According to DFT (PBEsol), InGaBAs3 (space group P3m1) has a formation energy of 0.09 eV per atom.
At the DFT (PBE) level, YAl2 (space group Fd-3m) (-1% biaxial strain in the (001) plane) (remark: without LO-TO splitting) shows a highest zone-center phonon of 394 cm⁻¹.
At the DFT (PBE) level, TiNb₃Co₈ (space group P-4m2, No. 115) (biaxial ε_∥ = -1.5%, (001) plane) shows a density of states within about 0.4 eV of the Fermi level of 1.514 states/eV per atom, a spin polarisation near the Fermi level of -10.28 %, a largest spin moment on one atom of 0.418 μB, an energy relative to the unstrained cell of 6.615 meV/atom and a mean in-plane stress, positive in tension of -5.794 GPa.
According to DFT-LDA, TiPt₂S₃Se₃ (space group P3m1, No. 156) (remark: doubtful: it includes the strain energy of another functional's geometry) has a formation energy of -0.78 eV per atom.
At the PET-MAD-S 1.6+D3(BJ) (machine-learned potential) level, Y2Sc3Ga2N7 (space group Imm2) shows a lowest optical phonon at the zone centre (negative if imaginary) of -140.4 cm⁻¹.
At the DFT (PBEsol) level, GaAl2BAs4 (space group Cm) (+0.8% uniaxial strain along [100]) (remark: doubtful: the gap is so narrow that the bands may be inverted) shows a hole mass (harmonic mean over directions) of 0.182 m_e.
At the DFT (PBE) level, GaAlP2 (space group P3m1) (on the lattice of GaAlAs2) shows a bulk modulus of 43 GPa.
At the HSE06 hybrid DFT level, manganese phosphorus triselenide (space group C2/m, No. 12) shows a calculated band gap of 2.05 eV. When MnPSe3 (R-3) is measured, the band gap is 2.5 eV.
At the LDA (VWN) level, manganese nickel nitride (space group Pm-3m, No. 221) (under uniaxial strain of +1.5% in the [001] direction) shows a magnetic moment of 0.00 μB per atom.
According to SevenNet-0 (machine-learned potential), AgHg₂N (space group P4/mmm, No. 123) (remark: without LO-TO splitting) has a highest zone-center phonon of 490 cm⁻¹.
At the DFT (PBE) level, Nb₄AsP₃ (space group Cm, No. 8) (biaxial ε_∥ = -0.8%, (100) plane) shows a longest distance from P to its first shell of neighbours of 2.562 Å and a strain normal to the (100) plane of 0.787 %.
According to DFT-LDA, La₃Ti₂FeO₉ (space group P4/mmm, No. 123) (pressurized to 16 GPa) has a density of states within about 0.4 eV of the Fermi level of 0.358 states/eV per atom.
According to DFT (PBE), Sn₂SSe (space group R-3m, No. 166) (fixed Pb₂SSe cell) has a mean distance to the nearest neighbour of 3.032 Å and a mean distance from the Sn site to its 6 nearest neighbours of 3.052 Å.
According to HSE06 hybrid DFT, an isolated sheet of SnMoS₄ has a calculated band gap of 0.00 eV.
According to DFT (PBE), BaSrTi2O6 (space group P4/mmm) (P4/mmm order with 33% unlike pairs) has a volume of 12.7 Å³ per atom.
According to DFT (PBEsol), gallium niobate (space group P2₁/c, No. 14) has a mean distance from the Ga site to its 6 nearest neighbours of 2.016 Å.
At the DFT (PBE) level, half-Heusler ZrCoAs shows an elastic constant C44 of 77.92 GPa, a Poisson's ratio (Hill average) of 0.271, a longitudinal speed of sound in a polycrystal of 5.905 km/s, a transverse speed of sound in a polycrystal of 3.309 km/s and an elastic Debye temperature of 430.1 K.
At the AM05 level, ruthenium (space group Fm-3m, No. 225) shows an elastic constant C44 of 272.1 GPa, a Poisson's ratio (Hill average) of 0.255, a longitudinal speed of sound in a polycrystal of 6.995 km/s, a transverse speed of sound in a polycrystal of 4.014 km/s and an elastic Debye temperature of 560.4 K. In experiments on Ru (P63/mmc), the longitudinal speed of sound is 6.75 km/s (single crystal), the transverse speed of sound is 3668 m/s (polycrystal, 293 K) and the Debye temperature is 555 K (compiled low-temperature limit). In experiments on Ru (hcp, P63/mmc), the Poisson's ratio is 0.25 (298 K, annealed).
At the DFT (PBEsol) level, Mg₃In₂GeO₈ (space group Cm, No. 8) (remark: doubtful) shows a hole mass (harmonic mean over directions) of 4.259 m_e.
At the DFT-LDA level, an isolated sheet of bismuth chloride shows an electron effective mass of 0.68 electron masses.
According to PET-OMat-S (machine-learned potential), SiGe₅N₈ (space group Pm, No. 6) has a volume of 12.3 Å³ per atom.
According to CHGNet 0.3.0+D3(BJ) (machine-learned potential), H₄NF-I ([1-100], [0001] shear strain component = +6.75%) has an energy relative to the unstrained cell of 0.376 meV/atom and a shear stress of 0.193 GPa.
At the DFT (PBEsol) level, Al₂PAs (space group R3m, No. 160) (+2.4% biaxial strain in (0001), no Poisson relaxation) shows an energy relative to the unstrained cell of 14.21 meV/atom and a mean in-plane stress, positive in tension of 4.224 GPa.
According to DFT (PBE), B₄N₃P (space group Cm, No. 8) ([010], [100] shear strain component = +3.6%) has a hole mass (harmonic mean over directions) of 0.359 m_e, an energy relative to the unstrained cell of 6.783 meV/atom and a shear stress of 8.091 GPa.
According to DFT (PBEsol), Pd5TlSe (space group P4/mmm) has a volume of 16.4 Å³ per atom.
At the MACE-MPA-0 (machine-learned potential) level, MnFe₅ (space group P-3m1, No. 164) (biaxial ε_∥ = +0.75%, (0001) plane) shows an energy relative to the unstrained cell of 1.369 meV/atom and a mean in-plane stress, positive in tension of 2.526 GPa.
According to DFT (PBE), Li₂ZrTeO₆ (space group R3, No. 146) (remark: doubtful) has a hole mass (harmonic mean over directions) of 2.484 m_e.
According to revPBE, Au₃PdSn₄ (space group P-3m1, No. 164) (remark: without LO-TO splitting) has a highest zone-center phonon of 164 cm⁻¹.
According to DFT-LDA, CaMnSO2 (space group P4/mmm) has a volume of 12.7 Å³ per atom.
According to DFT (PBE), TiSi₅C₅Sn (space group P3m1, No. 156) has a magnetic moment of 0.02 μB per atom.
At the rev-vdW-DF2 level, ScGe₂SbTe₅ (space group P3m1, No. 156) (biaxial ε_∥ = +1%, (0001) plane) shows a volume of 29.5 Å³ per atom.
According to PET-OMat-S (machine-learned potential), Pb4CdSeTe4 (space group R3m) has a bulk modulus of 37 GPa.